{"formula": "FeTiTaO6", "sg": "P42nm", "case": "start: r²SCAN", "xc": "G0W0@r2SCAN", "E_g (G0W0/r2SCAN) [eV]": 3.14, "minimum spin-conserving direct band gap (r2SCAN+G0W0) [eV]": 3.16, "energy separation between spin-up and spin-down conduction band edges from one-shot GW on r2SCAN [eV]": 0.00, "exchange splitting of the valence band maximum from G₀W₀ on top of r²SCAN [eV]": 0.00}
{"formula": "Mo6Ni7", "sg": "R-3m", "case": "(01-12) surface", "xc": "r2SCAN", "surface energy per unit area [J/m²]": 2.72}
{"formula": "InSbSe2", "sg": "R-3m", "case": "neutral Sb vacancy", "xc": "r2SCAN+rVV10", "change in total supercell magnetisation on introducing a vacancy [μ_B]": 0.00}
{"formula": "triclinic Ca16N8SF7", "sg": "#2", "xc": "HSE06", "volume [Å³ per atom]": 16.2}
{"formula": "tetragonal Sr2Fe2OSe2F2", "sg": "#139", "xc": "r2SCAN", "modulus of elasticity in shear [GPa]": 40, "Young modulus [GPa]": 102}
{"formula": "orthorhombic Ac2BiTe", "sg": "#59", "xc": "r2SCAN", "total magnetic moment per atom [μB/atom]": 0.00}
{"formula": "Ag2CdSiTe2Se2", "sg": "C2", "case": "interstitial Ni", "xc": "the study of a defect (r2SCAN+rVV10, against HSE06's band edges)", "defect formation energy for a midgap Fermi level, minimized over the allowed atomic chemical potentials [eV]": 1.60, "interstitial formation energy at mid-gap (elemental reference) [eV]": 1.01}
{"formula": "B2 VFe", "case": "no spin", "xc": "r2SCAN", "volume [Å³ per atom]": 11.5, "lab value": "VFe (Pm-3m): volume = 12.32 Å³/atom (diffraction)"}